Simulation summary

- hexagonal titanium iridium germanide TiIrGe (P6̄m2), -1.5% uniaxial strain along [0001]: optB88-vdW calculated energy gap 0.00 eV [measured: unstrained TiIrGe (Pnma): band gap = 0 eV (a metal, no gap)]
- YCd2SbO6 (R3): HSE06 calculated energy gap 3.50 eV